Calculated properties

Crystal, Symmetry, System, Method, Remark, Result, experiment
LaAlSb2S6, R3m, -, rVV10, -, average volume per atom 25 A^3/atom, -
In4BAsP2Sb2, Cm, -, DFT-PBEsol, -, average volume per atom 26 A^3/atom, -
orthorhombic gadolinium scandium oxide GdScO3, Pnma, -, DFT-HSE06, without LO-TO splitting, highest Γ-point phonon frequency 669 cm-1, "highest zone-centre phonon 669 cm⁻¹ (single crystal, polarized Raman scattering at room temperature)"
wurtzite BAs, -, "+1% biaxial strain in the (10-10) plane, other dimensions held", DFT-HSE06, -, calculated minimum direct energy gap 2.916 eV, "unstrained BAs (zinc blende, F-43m): smallest direct gap 4.12 eV (300 K, spectroscopic ellipsometry)"
orthorhombic Hf6Nb2CrIn3 intermetallic, Cmmm, -, HSEsol, -, calculated bandgap energy 0.0 eV, -
trigonal rubidium lithium zirconium fluoride RbLiZrF6, P312, -, PET-MAD-S 1.6 (machine-learned potential), -, elastic constant C44 14.64 GPa; Hill-averaged Poisson ratio 0.300; polycrystalline longitudinal sound velocity 3.772 km s⁻¹; v_t (polycrystal) 2.015 km s⁻¹; elastic-constant Debye temperature T_D 260.1 K, -
tetragonal MoIrZn intermetallic, P4mm, -, DFT-PBEsol, without LO-TO splitting, highest Γ-point phonon frequency 260 cm-1, -
zinc-blende CdSe, F-43m, "+2% biaxial strain in the (110) plane, other dimensions held", DFT-r2SCAN, -, strain-induced change in total energy 7.228 meV atom⁻¹; average of the two in-plane principal stresses (tension taken as positive) 2.160 GPa, -
tetragonal Cs2TeCl4Br2, I4/mmm, -, DFT-r2SCAN, -, low-frequency dielectric constant 7, -
NiPt5Cu4Ga2, C2/m, -, DFT (LDA), -, average volume per atom 13 A^3/atom, -
rhombohedral Hg2Zn3S2Te3, R3m, +0.5% biaxial strain in the (10-10) plane, DFT-r2SCAN, -, lowest Γ-point phonon frequency excluding acoustic modes (imaginary reported as negative) 18.92 cm-1, -
Si5C3, Amm2, at 16 GPa, DFT-r2SCAN, -, average volume per atom 11 A^3/atom, -
monoclinic BaBiO3, C2/m, -, MACE-MPA-0 (machine-learned potential), -, lowest Γ-point phonon frequency excluding acoustic modes (imaginary reported as negative) 27.70 cm-1, -
orthorhombic HfAuAl intermetallic, Amm2, -, DFT-r2SCAN, -, calculated bandgap energy 0.0 eV, -
trigonal Al3B3As4Sb2, P3m1, -, SevenNet-l3i5+D3(BJ) (machine-learned potential), -, average volume per atom 19 A^3/atom, -
rhombohedral vanadium palladium nitride V2PdN, R3m, -, PET-OMAD-S (machine-learned potential), -, lowest Γ-point phonon frequency excluding acoustic modes (imaginary reported as negative) 108.1 cm-1, -